Calculated properties

rock-salt LaSe (Fm-3m); HSE06; lattice constant a: 6.064 Å [measured: a = 6.066 Å (NaCl type)]
gamma-CuI (F-43m); PBE+D3; lattice constant a: 5.971 Å [measured: a = 6.043 Å (sphalerite, 298 K)]
RbSc(SeO3)2 (P63mc); r2SCAN+rVV10; lattice constant a: 5.615 Å; lattice constant c: 11.841 Å [measured: a = 5.593, c = 12.233 Å (298 K, diffraction)]
cubic ZnTe; rev-vdW-DF2; lattice constant a: 6.139 Å [measured: a = 6.101 Å]
LiZnP (F-43m); HSE06+D3; lattice constant a: 5.617 Å [measured: a = 5.756 Å (powder)]
Ho-Rh compound HoRh (Pm-3m); MS2; lattice constant a: 3.363 Å [measured: a = 3.387 Å (CsCl type)]
spinel ZnMn2O4; BEEF-vdW; lattice constant a: 5.760 Å; lattice constant c: 9.566 Å [measured: a = 8.087 Å (tetragonally distorted spinel)]
barium bismuth indium selenide Ba2BiInSe5 (Cmc21); PBEsol; lattice constant a: 4.299 Å; lattice constant b: 18.948 Å; lattice constant c: 13.069 Å [measured: a = 4.328, b = 19.117, c = 13.181 Å (293 K, diffraction, on the paper's own axes)]
sodium ytterbium sulfide NaYbS2 (R-3m); vdW-DF3-opt2; lattice constant a: 3.911 Å; lattice constant c: 19.687 Å [measured: a = 3.904 Å (tabulated as the in-plane octahedron edge)]
Sc-Ni compound ScNi2 (Fd-3m); optB86b-vdW; lattice constant a: 6.854 Å [measured: a = 6.926 Å (C15 Cu2Mg type)]
Mg2GeSe4 (Pnma); revTPSS; lattice constant a: 13.507 Å; lattice constant b: 7.857 Å; lattice constant c: 6.347 Å
monazite LaPO4; PBE; lattice constant a: 6.540 Å; lattice constant b: 7.158 Å; lattice constant c: 8.334 Å; cell angle β: 125.91 degrees [measured: a = 6.839, b = 7.075, c = 6.508 Å (monazite, P21/n setting, powder XRD, on the paper's own axes)]
Ba2ZnSi2O7 (C2/c); revPBE+D3; lattice constant a: 8.467 Å; lattice constant b: 10.767 Å; lattice constant c: 8.485 Å; cell angle β: 111.29 degrees
beta-NbPt3; HSE06; lattice constant a: 4.877 Å; lattice constant b: 5.548 Å; lattice constant c: 9.306 Å; cell angle β: 100.74 degrees [measured: b = 5.537 Å (on the paper's own axes)]
orthorhombic perovskite SmScO3; optB88-vdW; lattice constant a: 5.795 Å; lattice constant b: 7.981 Å; lattice constant c: 5.529 Å [measured: a = 5.759, b = 7.963, c = 5.528 Å (orthorhombic perovskite, Pnma setting, powder X-ray diffraction, on the paper's own axes)]
Na6Si3OS8 (P21/c); AM05; lattice constant a: 6.860 Å; lattice constant b: 14.462 Å; lattice constant c: 17.640 Å; cell angle β: 111.64 degrees